{"formula": "SrAuP", "sg": "P-6m2", "xc": "r2SCAN meta-GGA", "density [g/cm³]": 7.513, "mean distance to the nearest neighbour [Å]": 2.758, "lattice constant a [Å]": 4.306, "lattice constant c [Å]": 4.344, "mean distance from the Au site to its 3 nearest neighbours [Å]": 2.486}
{"formula": "Au3GaSb2", "sg": "I4/mmm", "case": "on the lattice of Au3InSb2", "xc": "HSE06 hybrid DFT", "density of states within about 0.2 eV of the Fermi level [states/eV per atom]": 0.299}
{"formula": "TiAl₅", "sg": "Cm, #8", "xc": "r2SCAN meta-GGA", "electron-phonon coupling constant λ": 0.368, "electrons' mean free path at 300 K [nm]": 10.25}
{"formula": "AuCuIn₂Se₄", "sg": "I4̄, #82", "xc": "HSE06 hybrid DFT", "volume [Å³ per atom]": 26.1}
{"formula": "ordered MgS₀.₅Se₀.₅", "sg": "R3̄m, #166", "case": "pressure: 5 GPa", "xc": "r2SCAN meta-GGA", "lattice constant a [Å]": 3.694, "lattice constant c [Å]": 18.10, "density [g/cm³]": 3.719, "mean distance to the nearest neighbour [Å]": 2.595, "shortest distance from Se to its first shell of neighbours [Å]": 2.647, "longest distance from Se to its first shell of neighbours [Å]": 2.647}
{"formula": "α-W", "case": "under uniaxial strain of +1% in the [111] direction, other dimensions fixed", "xc": "r2SCAN+rVV10", "resistivity times mean free path, ρλ (in the basal plane) [10⁻¹⁶ Ω m²]": 8.751, "resistivity times mean free path, ρλ (along c) [10⁻¹⁶ Ω m²]": 8.833, "energy relative to the unstrained cell [meV/atom]": 2.229, "uniaxial stress, positive in tension [GPa]": 4.658}
{"formula": "TaW₂Ru", "sg": "C2/m, #12", "xc": "DFT-LDA", "density of states within about 0.2 eV of the Fermi level [states/eV per atom]": 0.756, "mean Fermi velocity [10⁵ m/s]": 4.784}
{"formula": "Zn₃Ga₃SbAs₂S₃", "sg": "Cm, #8", "xc": "DFT (PBEsol)", "hole mass (harmonic mean over directions) [m_e]": 0.141, "shear modulus (Hill average) [GPa]": 36.35, "Young's modulus (Hill average) [GPa]": 92.36, "highest zone-centre vibration of the computed cell [cm⁻¹]": 310.6, "energy of mixing from ZnGaAsS and ZnGaSbS in the R3m structure [meV/atom]": 2.626, "Poisson's ratio (Hill average)": 0.271}
{"formula": "BeF₂", "sg": "I4̄2d, #122", "xc": "HSE06 hybrid DFT", "theoretical band gap [eV]": 10.44}
{"formula": "BeCdGeO₄", "sg": "I4̄, #82", "xc": "DFT-LDA", "mean electron effective mass [electron masses]": 0.31}
{"formula": "HgIn₄As₄S", "sg": "R3m, #160", "xc": "HSE06 hybrid DFT", "formation energy [eV per atom]": -0.35}
{"formula": "Zr₄VWN₆", "sg": "C2/m, #12", "xc": "DFT-LDA", "remark": "not the ground state", "density of states within about 0.4 eV of the Fermi level [states/eV per atom]": 0.443, "spin polarisation near the Fermi level [%]": 16.31, "largest spin moment on one atom [μB]": 1.278}
{"formula": "ordered Ba₀.₂Ca₀.₈Te", "sg": "C2/m, #12", "case": "-1.5% biaxial strain parallel to (001)", "xc": "DFT (PBEsol)", "volume [Å³ per atom]": 32.5}
{"formula": "Mg2LaZn2", "sg": "I4/mmm", "xc": "DFT-LDA", "remark": "without LO-TO splitting", "highest zone-center phonon frequency [cm⁻¹]": 274}
{"formula": "C-type Lu₂Si₂O₇", "case": "pressure: 8 GPa", "xc": "PBE0-1/3", "theoretical band gap [eV]": 8.27, "expt.": "Lu2Si2O7 (C2/m) at ambient pressure: optical gap = 7.15 eV (10 K, exciton peak in synchrotron VUV luminescence excitation)"}
{"formula": "1T-TiS₂", "xc": "HSE06+D3(BJ)", "theoretical band gap [eV]": 0.38, "expt.": "band gap = 0.3 eV (CdI2 type, single crystal)"}
{"formula": "HfIn₂Tl", "sg": "I4̄m2, #119", "xc": "r2SCAN meta-GGA", "lowest optical phonon at the zone centre (negative if imaginary) [cm⁻¹]": 49.38}
{"formula": "K₃Ag₃AsP", "sg": "R3m, #160", "xc": "HISS", "theoretical band gap [eV]": 1.94}
{"formula": "ScNiSi", "sg": "P-62m", "xc": "PBEsol+DMFT", "largest lasting moment of a d shell in the paramagnet [μB]": 0.033, "largest instantaneous moment of a d shell [μB]": 0.999, "mass enhancement of the quasiparticles": 1.085}
{"formula": "Ni₅Au", "sg": "P4/mmm, #123", "xc": "DFT (PBEsol)", "net magnetic moment [μB per atom]": 0.48}
{"formula": "ordered Sn₀.₂₅Si₀.₃₇₅Ge₀.₃₇₅", "sg": "Pm, #6", "case": "+2% uniaxial deformation along [001]", "xc": "BEEF-vdW", "volume [Å³ per atom]": 25.8}
{"formula": "NbCoSi", "sg": "F-43m", "case": "+1.5% uniaxial strain along [111]", "xc": "rSCAN", "theoretical band gap [eV]": 1.06}
{"formula": "SiSbH", "sg": "R3m, #160", "xc": "r2SCANh", "theoretical smallest direct gap [eV]": 2.596}
{"formula": "MnNi₇", "sg": "Fm3̄m, #225", "case": "-2.25% biaxial strain parallel to (001)", "xc": "r2SCAN meta-GGA", "theoretical band gap [eV]": 0.00}
{"formula": "MgTiIrRh", "sg": "F-43m", "xc": "HISS", "remark": "without LO-TO splitting", "highest zone-center phonon frequency [cm⁻¹]": 359}
{"formula": "BaAgSn", "sg": "P-6m2", "xc": "HSE06 hybrid DFT", "elastic constant C33 [GPa]": 33.82, "elastic constant C44 [GPa]": 24.58, "Poisson's ratio (Hill average)": 0.238, "longitudinal speed of sound in a polycrystal [km/s]": 3.188, "transverse speed of sound in a polycrystal [km/s]": 1.869, "elastic Debye temperature [K]": 196.2}
{"formula": "HfTaCSb", "sg": "P6₃mc, #186", "xc": "HISS+SOC", "density of states within about 0.2 eV of the Fermi level [states/eV per atom]": 0.173}
{"formula": "MgGaAlSeSTe₂", "sg": "P1, #1", "case": "+1% biaxial strain parallel to (010)", "xc": "GW (G0W0 from r2SCAN)", "theoretical smallest direct gap [eV]": 3.291}
{"formula": "VIr2Rh", "sg": "P4/mmm", "case": "+1% biaxial strain in the (110) plane", "xc": "DFT (PBEsol)", "volume [Å³ per atom]": 13.7}
{"formula": "HfSnPtS₆", "sg": "P3m1, #156", "xc": "HSE06 hybrid DFT", "theoretical band gap [eV]": 1.53}
{"formula": "B3 BeS", "case": "+2% biaxial strain parallel to (111), zero out-of-plane strain", "xc": "DFT-LDA", "theoretical smallest direct gap [eV]": 5.068}
{"formula": "marcasite FeTe₂", "sg": "Pnnm, #58", "case": "pressure: 3 GPa", "xc": "DFT (PBEsol)", "elastic Debye temperature [K]": 384.4}